Calculated properties

When LaBi (P4/mmm) (at 4.5 GPa) is calculated with DFT-r2SCAN, the a is 4.195 Å, the lattice parameter c is 3.431 Å, the ρ_calc is 9.569 g/cm^3, the nearest-neighbor distance averaged over all atoms is 3.426 Å, the minimum first-shell distance around Bi is 3.426 Å and the longest center-to-vertex distance in the Bi coordination polyhedron is 3.431 Å.
We ran rVV10 on AlGaTe2 (Cm) (-3% biaxial strain in the (001) plane) and found that its hole effective mass (harmonic mean over directions) is 0.249 m_e, its total energy per atom referenced to zero strain is 14.61 meV/atom and its mean biaxial stress (tension positive) is -2.575 GPa.
When Mg4La4N4SO3 (Cm) (+1.5% biaxial strain in the (001) plane) is calculated with DFT-r2SCAN, the total energy per atom referenced to zero strain is 2.196 meV/atom and the mean biaxial stress (tension positive) is 1.409 GPa.
We ran DFT-r2SCAN on Ti3N (P6322) and found that its V/N is 13.8 Å³/atom.
We ran OFR2 on Hg2ZnS2Se (I4mm) (on the lattice of Cd2ZnS2Se) and found that its density of electronic states g(E) within roughly 0.2 eV on either side of the Fermi level is 0.351 states/eV per atom.
We ran DFT-r2SCAN on Cd2Al2O5 (R3m) and found that its hole effective mass (harmonic mean over directions) is 2.636 m_e.
When C49 ZrSi2 (+2% biaxial strain in the (010) plane, other dimensions held) is calculated with MVS, the density of electronic states g(E) within roughly 0.2 eV on either side of the Fermi level is 0.228 states/eV per atom.
We ran rVV10 on Mn3Sn (P63/mmc) (at 2 GPa) and found that its density of electronic states g(E) within roughly 0.2 eV on either side of the Fermi level is 0.895 states/eV per atom, its electron spin polarization in an energy window around E_F is 8.24 %, its maximum atom-resolved spin moment is 1.683 Bohr magnetons, its magnetocrystalline anisotropy K per atom (K > 0 for an easy axis) is -0.061 meV/atom, its MCA energy density (+ easy axis, − easy plane) is -0.711 MJ/m³ and its atomic orbital magnetic moment (most magnetic element) is 0.023 Bohr magnetons. Experiment gives Mn3Sn (P63/mmc) at ambient pressure an ordered moment of 3 μB (for Mn, by neutron diffraction).
When Fe4Co4N (I4/mmm) (+3.6% shear strain between [110] and [001]) is calculated with MACE-MPA-0 (machine-learned potential), the total energy per atom referenced to zero strain is 5.723 meV/atom and the shear component of the stress tensor is 4.641 GPa.
When Sc3CoAg2 (Cmmm) is calculated with r²SCAN+rVV10, the density of electronic states g(E) within roughly 0.4 eV on either side of the Fermi level is 0.710 states/eV per atom.
When Na2LiNiH6 (Fm-3m) (at 9 GPa) is calculated with DFT-r2SCAN, the V/N is 7.5 Å³/atom.
We ran DFT-r2SCAN on Zr2SeS (P21/m) (remark: doubtful: it includes the strain energy of another functional's geometry) and found that its relative energy vs. Imma ordering is -14.68 meV/atom.
We ran r²SCAN+D3(BJ) on NbMo3SSe7 (Pm) and found that its formation energy is -0.83 eV atom⁻¹.
We ran DFT-PBEsol on Ga2AlAs3 (F222) and found that its density of electronic states g(E) within roughly 0.2 eV on either side of the Fermi level is 0.348 states/eV per atom.
When TiMnIrPt (Pmmm) (on the lattice of TiMnCoPt) is calculated with PBEsol+DMFT, the maximum long-time d-shell magnetic moment in the paramagnetic phase is 2.498 Bohr magnetons and the largest instantaneous d-shell magnetic moment is 2.961 Bohr magnetons.
When SnW2S8 (P-3m1) is calculated with r²SCAN+D3(BJ), the ρ_calc is 4.314 g/cm^3, the nearest-neighbor distance averaged over all atoms is 2.215 Å, the a is 7.107 Å, the lattice parameter c is 6.538 Å and the avg. NN distance at the Sn site (6 neighbors) is 2.580 Å.
We ran MACE-MPA-0 (machine-learned potential) on V7Ag (I4/mmm) and found that its formation energy is 0.15 eV atom⁻¹.
We ran SCAN on CaMnO2 (P4/mmm) (remark: not the ground state) and found that its total magnetic moment per atom is 0.90 Bohr magnetons per atom.
We ran DFT-r2SCAN on Ca4N2HBr (R-3m) and found that its a is 3.645 Å, its lattice parameter c is 38.05 Å, its ρ_calc is 3.063 g/cm^3 and its nearest-neighbor distance averaged over all atoms is 2.545 Å.
When Hf4MoN4 (I4/m) is calculated with DFT-PBEsol, the formation energy is -1.57 eV atom⁻¹.
We ran DFT-HSE06 on KTaO3 (Pm-3m) (+0.5% biaxial strain in the (110) plane) and found that its electron band mass is 0.40 m_e. In the lab, unstrained KTaO3 (perovskite, Pm-3m) shows an electron mass of 0.8 m_e (density-of-states, Seebeck coefficient).
We ran DFT-PBEsol on V3Co2 (P4/mmm) and found that its V/N is 11.8 Å³/atom.
We ran DFT-PBEsol on MnS (Fm-3m) (remark: not the ground state) and found that its C12 is 14.79 GPa, its C44 is 34.93 GPa, its maximum atom-resolved spin moment is 3.865 Bohr magnetons, its Poisson's ratio from the Hill-averaged bulk and shear moduli is 0.198, its v_L (polycrystal) is 5.090 km s⁻¹ and its shear sound speed (polycrystalline) is 3.123 km s⁻¹. As measured, it has a C12 of 74 GPa (NaCl structure), a C44 of 52 GPa (NaCl structure) and an ordered moment of 5 μB (α, for Mn, 4.2 K).
When NaMg2AlSe4 (I-42m) is calculated with vdW-DF, the calculated bandgap energy is 2.54 eV.